AM05 predicts that Ti₅NbC₃N₃ [P3m1, No. 156] has a density of electronic states g(E) within roughly 0.4 eV on either side of the Fermi level of 0.333 states/eV per atom. r2SCAN+rVV10 predicts that Fe₆BGe₂ [P6̄2m, No. 189] has a density of electronic states g(E) within roughly 0.4 eV on either side of the Fermi level of 0.445 states/eV per atom, a spin polarisation in the vicinity of the Fermi level of -62.81 % and a largest local spin magnetic moment μ_spin of 2.545 μB. DFT (PBEsol) predicts that ScCuCo2C [P4/mmm] has a density of electronic states g(E) within roughly 0.4 eV on either side of the Fermi level of 0.743 states/eV per atom and a maximum zone-centre phonon frequency ω_max of the modelled cell of 703.9 cm^-1. AM05 gives Y6InBiCO [F-43m] a density of electronic states g(E) within roughly 0.4 eV on either side of the Fermi level of 0.644 states/eV per atom. DFT (PBEsol) predicts that AlNb₂Mo₂W [Cm, No. 8] has a density of electronic states g(E) within roughly 0.4 eV on either side of the Fermi level of 0.798 states/eV per atom, a polycrystalline shear modulus in the Voigt-Reuss-Hill approximation of 73.47 GPa, a Hill-averaged Young's modulus of 198.2 GPa, a maximum zone-centre phonon frequency ω_max of the modelled cell of 337.6 cm^-1, a ΔH_mix relative to AlNb₂Mo₃ (Cmmm) and AlNb₂W₃ (Cmmm) of 4.920 meV/atom and a νH of 0.349. OFR2 predicts that Si₅C₃SnGe [Cm, No. 8] has a density of electronic states g(E) within roughly 0.4 eV on either side of the Fermi level of 0.212 states/eV per atom. HSE06 hybrid DFT predicts that RhPt5 [P2/m] has a density of electronic states g(E) within roughly 0.4 eV on either side of the Fermi level of 1.168 states/eV per atom. BLYP gives CaLaPt4 [C2/m] a density of electronic states g(E) within roughly 0.4 eV on either side of the Fermi level of 0.641 states/eV per atom. HSE06 hybrid DFT predicts that V₂Ni [C2/m, No. 12] has a density of electronic states g(E) within roughly 0.4 eV on either side of the Fermi level of 0.718 states/eV per atom and a maximum zone-centre phonon frequency ω_max of the modelled cell of 344.3 cm^-1. optB88-vdW predicts that Pt4NiHg [P4/mmm] has a density of electronic states g(E) within roughly 0.4 eV on either side of the Fermi level of 1.038 states/eV per atom, a spin polarisation in the vicinity of the Fermi level of -14.75 % and a largest local spin magnetic moment μ_spin of 0.750 μB. AM05 predicts that face-centered cubic Pt has a density of electronic states g(E) within roughly 0.4 eV on either side of the Fermi level of 1.516 states/eV per atom. SCAN predicts that SiTe₂ [Fd3̄m, No. 227] (remark: doubtful) has a density of electronic states g(E) within roughly 0.4 eV on either side of the Fermi level of 0.504 states/eV per atom. DFT-LDA predicts that MoIr3Al2 [P4/mmm] has a density of electronic states g(E) within roughly 0.4 eV on either side of the Fermi level of 0.331 states/eV per atom. DFT (PBEsol) gives Sr₂Ir₂CdSi [P4mm, No. 99] a density of electronic states g(E) within roughly 0.4 eV on either side of the Fermi level of 0.338 states/eV per atom and a maximum zone-centre phonon frequency ω_max of the modelled cell of 388.7 cm^-1. DFT-LDA predicts that rock-salt GaTe has a density of electronic states g(E) within roughly 0.4 eV on either side of the Fermi level of 0.357 states/eV per atom. OFR2 gives Mg₅CdPt₄Au₂ [I4/mmm, No. 139] a density of electronic states g(E) within roughly 0.4 eV on either side of the Fermi level of 0.250 states/eV per atom. HSE06 hybrid DFT predicts that AlB2-type TaB2 [P6/mmm] has a density of electronic states g(E) within roughly 0.4 eV on either side of the Fermi level of 0.290 states/eV per atom. DFT (PBEsol) gives spinel MgV₂O₄ (+1.6% axial strain in the [001] direction) (remark: not the ground state) a density of electronic states g(E) within roughly 0.4 eV on either side of the Fermi level of 0.643 states/eV per atom, a spin polarisation in the vicinity of the Fermi level of 73.72 %, a largest local spin magnetic moment μ_spin of 1.511 μB, a strain energy of 0.813 meV/atom and a tension-positive uniaxial stress of 1.497 GPa. Experimentally, MgV2O4 (Fd-3m) has an ordered moment of 0.47 μB (for V, the component along c, at a low temperature, by neutron diffraction, on a single crystal). v2-sregTM predicts that Hg₄SiGe₃Te₄ [P3m1, No. 156] (ε_biax = -2.25% in the (0001) plane) has a density of electronic states g(E) within roughly 0.4 eV on either side of the Fermi level of 0.242 states/eV per atom. DFT-LDA predicts that Ga2Al5P4Bi3 [R3m] has a density of electronic states g(E) within roughly 0.4 eV on either side of the Fermi level of 0.114 states/eV per atom. r2SCAN+rVV10 predicts that La2YFe3Si6 [C2/m] has a density of electronic states g(E) within roughly 0.4 eV on either side of the Fermi level of 0.699 states/eV per atom and a ΔH_mix relative to LaFeSi₂ (R3̄m) and YFeSi₂ (R3̄m) of 14.39 meV/atom. DFT (PBEsol) predicts that Nb₂MoRu₉ [P3̄m1, No. 164] has a density of electronic states g(E) within roughly 0.4 eV on either side of the Fermi level of 1.042 states/eV per atom, a polycrystalline shear modulus in the Voigt-Reuss-Hill approximation of 153.4 GPa, a Hill-averaged Young's modulus of 394.2 GPa, a maximum zone-centre phonon frequency ω_max of the modelled cell of 227.0 cm^-1, a ΔH_mix relative to NbRu₃ (Pm3̄m) and MoRu₃ (Pm3̄m) of -1.471 meV/atom and a νH of 0.285. DFT-LDA predicts that IrRhPt₁₀ [C2/m, No. 12] (ε_biax = +1.5% in the (001) plane) has a density of electronic states g(E) within roughly 0.4 eV on either side of the Fermi level of 1.552 states/eV per atom. DFT (PBEsol) predicts that CaNi₂P₂ [Fmmm, No. 69] (at the lattice parameters of SmNi₂P₂) has a density of electronic states g(E) within roughly 0.4 eV on either side of the Fermi level of 0.521 states/eV per atom and a maximum zone-centre phonon frequency ω_max of the modelled cell of 362.8 cm^-1. HSE06 hybrid DFT gives ZrNb₅N₆ [P6̄m2, No. 187] a density of electronic states g(E) within roughly 0.4 eV on either side of the Fermi level of 0.174 states/eV per atom. HSE06 hybrid DFT gives Y6Al2CrN3 [C2/m] (remark: not the ground state) a density of electronic states g(E) within roughly 0.4 eV on either side of the Fermi level of 0.426 states/eV per atom, a spin polarisation in the vicinity of the Fermi level of 1.91 % and a largest local spin magnetic moment μ_spin of 4.592 μB. DFT (PBEsol) predicts that Ta₃NbCr₈ [P4̄m2, No. 115] has a density of electronic states g(E) within roughly 0.4 eV on either side of the Fermi level of 1.072 states/eV per atom. r2SCAN meta-GGA predicts that Sr₂Ag₄AlPbGe₂ [C2, No. 5] has a density of electronic states g(E) within roughly 0.4 eV on either side of the Fermi level of 0.325 states/eV per atom, a maximum zone-centre phonon frequency ω_max of the modelled cell of 269.5 cm^-1 and a ΔH_mix relative to SrAg₂PbGe (Imm2) and SrAg₂AlGe (Imm2) of -6.523 meV/atom. DFT-LDA predicts that Y₆In₂GaP₃ [C2/m, No. 12] (ε_biax = +0.5% in the (010) plane) has a density of electronic states g(E) within roughly 0.4 eV on either side of the Fermi level of 0.518 states/eV per atom. LDA (VWN) predicts that Y₆Sb₃Te₂Se [C2/m, No. 12] has a density of electronic states g(E) within roughly 0.4 eV on either side of the Fermi level of 0.409 states/eV per atom. TM predicts that Nb₂VAu₉ [P3̄m1, No. 164] (remark: doubtful: a missing or small moment may come from starting with too little spin, or none) has a density of electronic states g(E) within roughly 0.4 eV on either side of the Fermi level of 1.457 states/eV per atom, a spin polarisation in the vicinity of the Fermi level of 9.79 % and a largest local spin magnetic moment μ_spin of 2.559 μB. AM05 gives Ga₇N₃Sb₄ [R3, No. 146] a density of electronic states g(E) within roughly 0.4 eV on either side of the Fermi level of 0.187 states/eV per atom.